First-principles data

Within BEEF-vdW, orthorhombic BeHg₃TeS₃ (space group Amm2) is found to have a reflectance at 589 nm of 32.71 %, a 589 nm refractive index of 3.384, a k (589 nm) of 0.947, a 193 nm refractive index of 2.047 and a k (193 nm) of 1.676.
tetragonal Ba₄SbTe₂I (space group I4/mmm) was studied in DFT-HSE06 (remark: doubtful: it includes the strain energy of another functional's geometry), where its formation energy per atom equals -1.83 eV/atom.
orthorhombic Mo₃VSe₈ (space group Pmm2) was studied in rVV10, where its density of states within about 0.4 eV of the Fermi energy equals 0.381 states/eV per atom, its shear modulus (VRH average) equals 28.26 GPa, its Young's modulus (Voigt–Reuss–Hill average) equals 71.08 GPa and its ν (Hill average) equals 0.258.
Li2CuTaS4 (space group Pc) was studied in LC-ωPBE, where its calculated E_gap equals 7.54 eV.
tetragonal CeAu₂Si₂ (space group I4/mmm) was studied in DFT-PBEsol, where its volume per atom equals 18.4 Å³/atom. Measurements on it find a volume of 18.89 Å³/atom (diffraction).
rhombohedral Ba₂LaRuO₆ (space group R3̄) (+0.8% uniaxial strain along [1-100]) was studied in DFT-PBEsol, where its volume per atom equals 15.4 Å³/atom. In experiments on unstrained Ba2LaRuO6 (P-1), the volume is 15.59 Å³/atom (diffraction).
Within DFT-PBEsol, hexagonal BaFe₂Si (space group P6₃/mmc) (remark: doubtful) is found to have a magnetic moment per atom of 0.36 μB per atom.
Within DFT-PBEsol, orthorhombic RuAl₂ (space group Cmcm) is found to have an isotropic aggregate VS of 3.913 km s⁻¹ and a ΘD (elastic) of 541.5 K. As measured, RuAl2 (orthorhombic TiSi2 type, Fddd) has a Debye temperature of 520 K (ceramic, from elastic constants, ultrasonic pulse echo).
Within DFT-HSE06, orthorhombic Cs₂PdSe₂ (space group Immm) is found to have a calculated minimum direct band gap of 2.370 eV.
hexagonal TaWMo₂Se₈ (space group P6̄m2) (+3% biaxial strain in the (0001) plane, other dimensions held) was studied in DFT (LDA), where its density of states within about 0.4 eV of the Fermi energy equals 0.210 states/eV per atom.
tetragonal ZrNbAg₁₂Sb₂ (space group I4/mmm) was studied in DFT-r2SCAN, where its ρ_calc equals 9.479 g cm⁻³, its average nearest-neighbor distance ⟨dNN⟩ equals 2.929 Å, its lattice constant a equals 8.596 Å, its c-axis lattice parameter equals 8.165 Å and its ⟨dNN⟩ (Ag site, 12-fold coordination) equals 2.990 Å.
trigonal Cd₃Mg₃S₂Te₄ (space group P3m1) was studied in PET-OMat-S (machine-learned potential) (remark: without LO-TO splitting), where its ω_max(Γ) equals 356 1/cm.
Within PBEsol+DMFT, tetragonal Mn₂CoPd (space group P4/mmm) is found to have a largest persistent d-electron local moment in the paramagnet of 3.681 Bohr magnetons and a maximum equal-time d-shell moment of 3.808 Bohr magnetons.
Within r²SCAN+rVV10, monoclinic SrPbZr₃O₈ (space group Cm) is found to have a formation energy per atom of -3.27 eV/atom.
triclinic C₃₄H₂₀F₄O₂ (space group P1̄) (at 4.5 GPa) was studied in mBEEF (remark: doubtful), where its conduction-band effective mass equals 2.03 m₀.
monoclinic InGaAl₃Sb₅ (space group Cm) was studied in DFT-PBEsol, where its conduction-band effective mass equals 0.05 m₀.
monoclinic Nb₂Se (space group C2/m) was studied in GFN1-xTB (tight binding), where its calculated E_gap equals 0.00 eV.
Within DFT-r2SCAN, tetragonal RuRh₈ (space group I4/mmm) (+1% biaxial strain in the (001) plane) is found to have a lattice constant a of 8.150 Å, a c-axis lattice parameter of 3.767 Å, a ρ_calc of 12.27 g cm⁻³, an average nearest-neighbor distance ⟨dNN⟩ of 2.673 Å, a distance from rhodium to the closest atom in its first coordination shell of 2.665 Å and a d_max from Rh to its first coordination shell of 2.748 Å.
Within MS2, cubic Ru₃Ge (space group Pm3̄m) (remark: doubtful) is found to have a formation energy per atom of 0.19 eV/atom.
orthorhombic C₂HgN₂O₂ (space group Cmce) (at 3 GPa) was studied in r²SCAN+D3(BJ), where its volume per atom equals 13.1 Å³/atom.
rhombohedral CaGeC₂O₆ (space group R3̄) was studied in MACE-MPA-0 (machine-learned potential), where its volume per atom equals 12.7 Å³/atom.
hexagonal SiS₂ (space group P6₃22) was studied in HSE06+D3(BJ) (remark: doubtful: it includes the strain energy of another functional's geometry), where its formation energy per atom equals -0.50 eV/atom. Measurements on SiS2 (Ibam) find a formation enthalpy of -250.6 kJ/mol (298 K).
monoclinic Sc₄Si₅Ge₃ (space group Cm) was studied in DFT-HSE06, where its calculated E_gap equals 0.00 eV.
Within DFT-HSE06, tetragonal MnCu₄S₅ (space group I4̄) (remark: doubtful: it includes the strain energy of another functional's geometry) is found to have a formation energy per atom of -0.27 eV/atom.